First-principles data

compound	symmetry	system	functional	remark	result	measured
LaV₂Si₂C	#123	-	PBEsol	-	volume per atom 15 Å3/atom	-
Mo₄SiCN₂	#25	-	PBEsol	-	lowest q = 0 optical phonon frequency ν_opt (minus sign if imaginary) 151.8 1/cm; λe-ph 0.498; mean free path le of conduction electrons at room temperature 4.889 nm	-
BP	#225	-	r²SCAN	-	volume per atom 10 Å3/atom	BP (F-43m): volume 11.77 Å³/atom (diffraction)
ZrVSi	#129	-	revTPSS	-	theoretical VBM–CBM gap 0.0 eV	-
MnCo2Al	Fm-3m	-	HSE06	-	density of electronic states g(E) within roughly 0.2 eV on either side of the Fermi level 0.426 states/eV per atom; degree of spin polarisation around EF -38.99 %; largest single-site spin moment (m_max) 3.956 μB	-
K₄SiCN₄	#12	-	rMS-RPBEl	-	volume per atom 22 Å3/atom	-
Nb₄Ni₄SiGe₃	#107	-	PBEsol	-	polycrystalline P-wave velocity 6.210 km/s; transverse acoustic velocity vT in polycrystalline form 3.253 km/s; Debye temperature ΘD from the average sound velocity 451.0 K	-
NbNi4Ga	C2/m	+2% biaxial strain in the (010) plane	PBEsol	-	lowest q = 0 optical phonon frequency ν_opt (minus sign if imaginary) 105.9 1/cm	-
Fr₂Tl₂I₃Br	#6	+2% uniaxial deformation along [001], cell otherwise fixed	LC-ωPBE	-	theoretical minimum direct energy gap 8.447 eV	-
LiY₂AuO₂Te₂	#115	[100] axis strained uniaxially by +1.6%	HISS	without LO-TO splitting	highest-frequency Γ mode without LO–TO splitting 484 1/cm	-
Mg₂AgGaS₄	#121	-	LDA	-	theoretical minimum direct energy gap 2.041 eV	-
Y2Ir2Cu	Immm	-	LDA	-	volume per atom 19 Å3/atom	-
Co₃AlNi₂	#156	-	PBEsol	-	formation enthalpy -0.1 eV atom⁻¹	-
WCo	#51	-	r2SCAN+rVV10	-	volume per atom 13 Å3/atom	-
CsRbNaAlH6	F-43m	+0.5% biaxial strain in the (001) plane	SCAN	-	ΔE vs. the undeformed cell -0.007 meV/atom; average in-plane stress (tensile positive) 0.239 GPa	-
Sb4O2S2TeSe	Cm	-1% uniaxial strain along [010]	PET-OMat-S+D3(BJ) (machine-learned potential)	-	lowest q = 0 optical phonon frequency ν_opt (minus sign if imaginary) 44.67 1/cm	-
YIn₂GaO₆	#187	-	r²SCAN	without LO-TO splitting	highest-frequency Γ mode without LO–TO splitting 690 1/cm	-
tetragonal SrSnO₃	-	-	PBEsol	-	formation enthalpy -2.3 eV atom⁻¹	-
Mg3ZnGa2Al3	P-62m	-	vdW-DF3-opt1	-	density of electronic states g(E) within roughly 0.2 eV on either side of the Fermi level 0.313 states/eV per atom	-
NbRhCu₄	#216	-	PET-MAD-S 1.6 (machine-learned potential)	without LO-TO splitting	highest-frequency Γ mode without LO–TO splitting 389 1/cm	-
ScTiFeRe₃	#160	-	r²SCAN	-	density of electronic states g(E) within roughly 0.4 eV on either side of the Fermi level 0.630 states/eV per atom; degree of spin polarisation around EF 5.27 %; maximum phonon frequency at Γ (simulation cell) 320.9 1/cm; largest single-site spin moment (m_max) 2.645 μB; mixing enthalpy with respect to F4̄3m ScTiFe₄ and F4̄3m ScTiRe₄ -8.961 meV/atom	-
ScAgZn₂	#216	-	PBEsol	-	density of electronic states g(E) within roughly 0.2 eV on either side of the Fermi level 0.403 states/eV per atom; average band velocity magnitude at EF 5.963 10⁵ m/s; modulus of rigidity (Hill average) 28.72 GPa; VRH Young's modulus 78.48 GPa; C11 113.1 GPa; C12 90.17 GPa	-
Al₂Te₂ClBr	#8	-	PET-OMAD-S+D3(BJ) (machine-learned potential)	-	volume per atom 29 Å3/atom	-
Co₂HfSi₂	#139	-	PBEsol+DMFT	-	maximum long-time d-shell magnetic moment in the paramagnetic phase 0.122 μB; highest instantaneous on-site magnetic moment of the d electrons 1.347 μB; QP mass enhancement 1.235	-
FeRu3Si4	Im-3m	-	PBEsol	-	theoretical VBM–CBM gap 0.0 eV	-
InAl₂GaP₂Sb₂	#6	-	r²SCAN	-	formation enthalpy -0.4 eV atom⁻¹	-
YMnPb	#194	-	HSE06	-	volume per atom 25 Å3/atom	-
Mg₃Zn₃GeS₈	#12	-	SevenNet-0 (machine-learned potential)	-	volume per atom 18 Å3/atom	-
Al₃GaSiO₈	#8	-	HSEsol	-	theoretical VBM–CBM gap 6.0 eV	-
β-MgAgSb	#129	-	WC	-	formation enthalpy -0.2 eV atom⁻¹	-
Ti₄CuAg	#123	fixed Ti₄AuAg cell	HSE06	-	density of electronic states g(E) within roughly 0.2 eV on either side of the Fermi level 0.406 states/eV per atom	-
Hg₂Mg₂Se₃Te	#115	-	MS1	-	theoretical minimum direct energy gap 0.480 eV	-